DFT results

* CoAl3 in P4/mmm: MEAM (force field) bulk modulus K 114 GPa
* tetragonal ZrCr2CN2 in No. 107: WC electronic density of states near the Fermi level (within about 0.2 eV) 0.590 states/eV per atom, near-E_F spin polarization 56.28 %, highest spin moment of any atom 2.595 μB
* tetragonal NiFeCa2O6 in No. 123: PET-OMat-S (machine-learned potential) volume 11.1 Å^3/atom
* hexagonal SnMn3 in No. 194, spins alternating (0001) planes: GGA-PBEsol unit cell dimension a 5.370 angstrom, cell length c 4.284 angstrom, crystal density 8.800 g/cm^3, average nearest-neighbour interatomic distance 2.524 angstrom
* AgCl in F-43m, +2% uniaxial strain along [110]: RPBE calculated minimum vertical band gap 1.571 eV; vs observed: unstrained AgCl (Fm-3m): smallest direct gap = 5.1 eV (roughly, at an unstated temperature, from the absorption edge)
* trigonal Al2GaScN4 in No. 156, P3m1 order with 20% unlike pairs: MACE-MPA-0 (machine-learned potential) volume 11.8 Å^3/atom
* InBP2 in P-4m2, +1% biaxial strain in the (001) plane: SevenNet-0 (machine-learned potential) volume 17.8 Å^3/atom
* monoclinic Sn2ZnMgO6 in No. 8: r²SCAN electron band mass 0.27 m0
* Bi2FeAlO6 in R3: RPBE (remark: doubtful: it includes the strain energy of another functional's geometry) ΔE_f -1.43 eV/atom
* hexagonal SiGe in No. 187: GW (G0W0 from PBE) calculated band gap 0.86 eV; vs observed: Si0.5Ge0.5 (alloy, amorphous): optical gap = 1.43 eV (film, hydrogenated a-Si,Ge:H, about 50 at.% Ge, magnetron sputtered, Tauc plot)
* cubic AlLiNa2H6 in No. 225, +2% uniaxial strain along [110], other dimensions held: r²SCAN electron band mass 0.52 m0
* orthorhombic Cu5AgSb2 in No. 38: SevenNet-l3i5 (machine-learned potential) (remark: without LO-TO splitting) ω_max(Γ) 201 cm⁻¹